Calculated properties

crystal	symmetry	case	functional	result	experimental value
hexagonal UTiB4	P6/mmm	-	r²SCAN	volume 9.8 Å³ per atom	-
elpasolite Rb2NaErF6	-	-	r2SCAN, of the electrons alone, at long wavelengths	refractive index 1.435; birefringence 0.000	-
monoclinic Li3NbO4 (lithium orthoniobate)	C2	-	HSE06	computed band gap 4.55 eV	-
hexagonal AlB2 (aluminum diboride)	P6/mmm	-	r²SCAN	lowest optical vibration at Γ 300 cm⁻¹; highest vibration at Γ, without the longitudinal shift 987 cm⁻¹	highest zone-centre phonon 980 cm⁻¹ (hexagonal AlB2-type, Raman scattering)
tetragonal GeAs4S4	I4_1/a	-	HSE06	computed band gap 2.30 eV	-
La3Sn	Im-3	-	the learned potential PET-MAD, at its own relaxed structure and not DFT's	volume, as a learned potential alone relaxes it 32.40 Å³ per atom; formation energy, as a learned potential alone relaxes it -0.514 eV per atom; energy above rivals, as a learned potential alone relaxes it 35 meV per atom	-
Na4Al3Si3O12Cl	P-43n	-	r2SCAN+rVV10	magnetic moment 0.00 μB per atom	-
Th2Pt2Te	I4/mmm	-	GGA-PBE	computed band gap 0.00 eV	-
Hg2P3Cl	C2/c	-	HSE06	volume 22.4 Å³ per atom	-
rhombohedral AlTiN2	R-3m	-	r²SCAN	volume 8.9 Å³ per atom	-
hexagonal NaCaAs	P-62m	-	r²SCAN	density 3.15 g/cm³; energy above competing phases 19 meV/atom; cohesive energy 3.04 eV/atom	-
tetragonal LuNi2In7	I4/mmm	-	r²SCAN	volume 21.0 Å³ per atom	-
cubic Rh2TiGa	Fm-3m	-	r2SCANh	density 9.64 g/cm³	-
rhombohedral Li3IrGe	R3m	-	r²SCAN	formation energy -0.40 eV per atom	-
hexagonal LiCl (lithium chloride)	P6_3mc	-	r2SCAN+rVV10	volume 20.1 Å³ per atom	LiCl (Fm-3m): volume 17.00 Å³/atom (diffraction)
monoclinic Rb2Na2BaP2	P2_1/m	-	HSE06	computed least direct gap 1.47 eV	-
orthorhombic Sr3SiO	Pnma	-	r2SCAN+rVV10	formation energy -1.53 eV per atom	-
cubic LiSr2IrH6	Fm-3m	-	r²SCAN	formation energy -0.54 eV per atom	-
HgSb2S4	C2/m	-	r2SCAN+D4, averaged at 300 K	mean hole mass 0.61 mₑ	-
orthorhombic Zr2SeS2	Immm	-	r²SCAN	magnetic moment 0.00 μB per atom	-
orthorhombic Zn4Ge3Mo3O16	Pmc2_1	-	r2SCANh	volume 10.6 Å³ per atom	-
tetragonal SrPd2Al2	I4/mmm	wavelength: 633, thickness: 10	GGA-PBEsol	least plasma energy over polarisations 5.59 eV; ratio of the second-greatest to the greatest of the three principal plasma energies 1; reflectance at 633 nm 79 %; plasmonic quality −ε1/ε2 at 633 nm 1.96; lightness L* 87; redness a* -4	-
orthorhombic ScZrP	Pnma	-	r²SCAN	density 5.07 g/cm³; energy above competing phases 57 meV/atom; cohesive energy 5.52 eV/atom; states at Fermi level 0.63 per eV per atom	-
tetragonal YTh	P4/mmm	-	r²SCAN	formation energy 0.06 eV per atom	-
PbMoO4	P4/nbm	-	HSE06	computed least direct gap 3.03 eV	-
tetragonal Ta2Se	P4/nmm	-	vdW-DF3-opt2	formation energy -0.46 eV per atom	-
trigonal RbPd2Se3	P-3m1	-	r2SCAN+rVV10	density 5.64 g/cm³; energy above competing phases 8 meV/atom; cohesive energy 3.65 eV/atom	-
Heusler Pd2TiSn	-	-	r²SCAN	volume 16.5 Å³ per atom	-
monoclinic RbICl2 (rubidium dichloroiodide)	P2_1/c	-	r2SCAN+rVV10	magnetic moment 0.00 μB per atom	-
CuScO2	Pnnm	no spin	r²SCAN	density 5.19 g/cm³; cohesive energy 5.76 eV/atom	-
triclinic Ca2VN3	P-1	-	G0W0 with spin-orbit coupling	computed band gap 2.59 eV	-
cubic Cu3S2	Pn-3m	-	r²SCAN	width of the clear window above the lowest plasmon 0.00 eV; width of the hyperbolic range of photon energy 0.00 eV; chroma C* 21; lightness L* 47; redness a* -14; yellowness b* -16	-